Within GW (G0W0@PBE), hexagonal Li6PBi (P-6m2) (-0.75% biaxial strain in the (0001) plane) is found to have a computed band gap of 0.78 eV. Within DFT-LDA, hexagonal Ti3Co3GeSi2 (P-62m) (at 6 GPa) is found to have a cell volume per atom of 12.1 Å3/atom. Within PBE+D3(BJ), Janus SnSSe (P3m1) is found to have a bulk modulus K of 35 GPa. cubic HfWSi (F-43m) was studied in MACE-MPA-0 (machine-learned potential), where its elastic stiffness constant C11 equals 141.5 GPa, its elastic stiffness constant C12 equals 129.9 GPa and its elastic stiffness constant C44 equals -66.58 GPa. Within GGA-PBE, 2H-AgCoO2 (P6_3/mmc) is found to have a mass density of 7.339 g/cm^3, a mean distance to the closest neighbouring atom of 1.980 Å, a unit cell dimension a of 2.891 Å, a length of lattice vector c of 12.43 Å and a mean distance between the cobalt site and the 6 closest atoms of 1.922 Å. Within GGA-PBEsol, BaTl2 (P63/mmc) (+0.5% biaxial strain in the (0001) plane) is found to have a strain energy per atom of 0.300 meV/atom and a half-trace of the in-plane stress tensor (compression negative) of 0.412 GPa. Within PBE+U, monoclinic CsGdW2O8 (C2/c) is found to have a net spin moment of 0.58 μ_B/atom. Within GGA-PBE, NaCl-type CeS (on the lattice of LaS) is found to have a net spin moment of 0.47 μ_B/atom. triclinic As2S3 (P-1) (-2.25% uniaxial strain along [100]) was studied in PBE+D3(BJ), where its hole effective mass mh* harmonically averaged over directions equals 1.403 mₑ, its strain energy per atom equals 1.031 meV/atom and its σ_uniaxial (tensile > 0) equals -0.530 GPa. Within HSE06@PBE, ice VIII (H2O) (I41/amd) (-0.5% biaxial strain in the (001) plane) is found to have a computed direct band gap of 7.562 eV. Measurements on unstrained H2O (ice, P63/mmc) find an optical gap of 7.4 eV (ultraviolet absorption edge). orthorhombic RuCo2NiSi8 (Cmmm) was studied in LDA (VWN), where its DOS near EF (about ±0.4 eV) equals 0.340 states/eV per atom. orthorhombic TiWO5 (Amm2) (+1.6% uniaxial strain along [010]) was studied in DFT-LDA, where its maximum distance from W to its first-shell neighbors equals 1.976 Å and its ⟨ε⊥⟩ equals -0.432 %. Within PET-OMat-S (machine-learned potential), Hf3ZrTi2N6 (P-1) (+0.8% biaxial strain in the (001) plane) is found to have a strain energy per atom of 1.841 meV/atom and a half-trace of the in-plane stress tensor (compression negative) of 3.300 GPa. Within GGA-PBEsol, trigonal V2CuAl (P3m1) is found to have a DOS near EF (about ±0.2 eV) of 1.020 states/eV per atom and an average Fermi velocity of 2.350 10⁵ m/s. LaBiAl2O6 (I-42m) (+3.6% biaxial strain in the (001) plane) was studied in GGA-PBEsol, where its computed band gap equals 2.36 eV. C54 TiSi2 (Fddd) (-2% biaxial strain in the (001) plane) was studied in DFT-LDA, where its unit cell dimension a equals 4.638 Å, its cell parameter along the b axis equals 7.975 Å, its length of lattice vector c equals 8.503 Å, its mass density equals 4.394 g/cm^3, its mean distance to the closest neighbouring atom equals 2.505 Å and its minimum first-shell distance around Ti equals 2.517 Å. Measurements on TiSi2 (Fddd) find a = 4.8, b = 8.27, c = 8.55 Å (quoted from Rosenkranz and Frommeyer, on the paper's own axes). Measurements on unstrained TiSi2 (orthorhombic, Fddd) find a density of 4 g/cm³.